First-principles data

Formula & Space group & System & Theory & Remark & Calculated E_g (direct) [eV] & experimental value \\
\hline
orthorhombic Tl2Cu2SnSe4 & Fmm2, #42 & (110) slab, 8.0 Å film & hybrid DFT (HSE06) & - & 1.716 & - \\
orthorhombic HgZnTe2 & Pna2_1, #33 & - & vdW-DF-C09 & - & 0.260 & - \\
monoclinic Pb5CdSe6 & C2/m, #12 & - & DFT (r2SCAN) & - & 1.091 & - \\
hexagonal BaO & P6_3/mmc, #194 & - & r2SCAN+D3(BJ)-ATM & - & 2.534 & BaO (NaCl type, Fm-3m): smallest direct gap = 3.98 eV (single crystal, 2 K, direct gap at X point) \\
monoclinic SrHOBr & C2/m, #12 & (010) slab, 10.6 Å film & HISS & - & 6.080 & - \\
orthorhombic YFBr2 & Immm, #71 & two-dimensional structure, 4 layers & optB86b-vdW & - & 3.752 & - \\
rhombohedral Na4AgCl5 & R-3m, #166 & (11-20) slab, 5.9 Å film & BLYP & - & 2.798 & - \\
orthorhombic AgGaO2 & Pna2_1, #33 & (100) slab, 13.6 Å film & SCAN+rVV10 & - & 0.565 & bulk AgGaO2 (β, cristobalite structure, Pna21): band gap = 2.18 eV \\
cubic BaSiF6 & Fm-3m, #225 & - & hybrid DFT (HSE06) & - & 9.043 & - \\
monoclinic Hf2SSe3 & P2_1/m, #11 & - & OFR2 & - & 0.899 & Hf2SSe3 (alloy, P-3m1): band gap = 1.35 eV (300 K, optical absorption edge) \\
trigonal RbLiSnF6 & P312, #149 & (11-20) slab, 10.8 Å film & HSE12 & - & 5.111 & - \\
rhombohedral HfTe2 & R-3m, #166 & two-dimensional structure, 2 layers & HSE12 & doubtful & 1.327 & - \\
tetragonal Ag2CdGeS4 & I-42m, #121 & (100) slab, 5.6 Å film & HSE12 & - & 2.603 & bulk Ag2CdGeS4 (orthorhombic, Pna2_1, Pna21): band gap = 2.32 eV \\
trigonal GaAl2P3 & P31m, #157 & - & SCAN+rVV10 & - & 2.285 & - \\
KScSe2 & R3m & - & HSE12s & - & 3.214 & - \\
monoclinic SnSe5 & C2/m, #12 & two-dimensional structure, 1 layer & DFT (r2SCAN) & - & 1.245 & - \\
monoclinic Cu2HfS3 & C2/m, #12 & - & DFT-LDA & - & 0.624 & - \\
hexagonal LaH3O3 & P6_3/m, #176 & (0001) slab, 5.7 Å film & GW (G0W0@PBEsol) & doubtful & 6.662 & - \\
trigonal BaZn2Sb2 & P-3m1, #164 & (10-11) slab, 10.5 Å film & hybrid DFT (HSE06) & - & 1.080 & - \\
tetragonal SrSeO4 & I4_1/a, #88 & - & GW (G0W0@r2SCAN) & - & 7.120 & - \\
rhombohedral NaAcPo2 & R-3m, #166 & (11-20) slab, 12.0 Å film & HSEsol & - & 1.620 & - \\
double perovskite Ca2MgWO6 & - & - & AM05 & - & 3.556 & - \\
ZrSe2 & P-6m2 & sheet, 2 layers & HSE06+D3 & - & 1.839 & bulk ZrSe2 (P-3m1): smallest direct gap = 1.61 eV \\
Cr3C2 & R-3c & (0001) surface, 6.8 Å film & hybrid DFT (HSE06) & - & 0.497 & - \\